First-principles data

Task: estimate the vdW-DF-C09 result for Ag2 Cu1 Sn1 (No. 156) (at 10 GPa).
Answer: density of states within about 0.2 eV of the Fermi level 0.281 states/eV per atom

Q: What does r2SCAN give for O4 Sc1 Ta1 (No. 115) (remark: doubtful: it includes the strain energy of another functional's geometry)?
A: The energy of formation is -3.36 eV per atom.

Q: What does PBEsol give for Al4 As2 P1 Sb1 (No. 160)?
A: The mean electron mass is 0.32 electron masses.

Task: estimate the PBE result for N1 Se1 Ta1 (No. 14).
Answer: energy of formation -0.80 eV per atom

Q: What does PET-OMat-S (machine-learned potential) give for rutile-type TaO2 (shear strain of +1.5% between the [001] and [100] directions)?
A: The energy relative to the unstrained cell is 0.814 meV/atom and the shear stress is 1.410 GPa.

Task: estimate the PBEsol result for Ag1 Ga2 (No. 139).
Answer: density 8.023 g/cm³, mean distance to the nearest neighbour 2.862 Å, lattice constant a 2.902 Å, lattice constant c 12.15 Å and mean distance from the Ga site to its 12 nearest neighbours 2.897 Å

Q: What does LAK give for Mg1 O1 (No. 136) (+2% axial strain in the [001] direction)?
A: The hole mass (harmonic mean over directions) is 2.005 m_e, the energy relative to the unstrained cell is 2.741 meV/atom and the uniaxial stress, positive in tension is 2.743 GPa.

Q: What does LDA give for CaPbTe2 (P4/mmm) (+2.4% biaxial strain in the (001) plane)?
A: The mean electron mass is 0.13 electron masses.

Q: What does rev-vdW-DF2 give for F4 Sn1 (No. 139) (biaxially strained by +0.8% in the (001) plane)?
A: The hole mass (harmonic mean over directions) is 3.264 m_e, the energy relative to the unstrained cell is 0.859 meV/atom and the mean in-plane stress, positive in tension is 2.128 GPa.

Q: What does r2SCAN give for YNbO4 (P21/c)?
A: The volume is 13.1 Å³ per atom.
As measured, YNbO4 (C2/c) has a volume of 12.36 Å³/atom (diffraction).

Q: What does PBE give for Ge2 Mo1 Nb1 Si2 (No. 6)?
A: The calculated band gap is 0.00 eV.

Q: What does GFN1-xTB (tight binding) give for ZB GaAs (-0.8% axial strain in the [110] direction)?
A: The lowest optical phonon at the zone centre (negative if imaginary) is 212.9 cm⁻¹.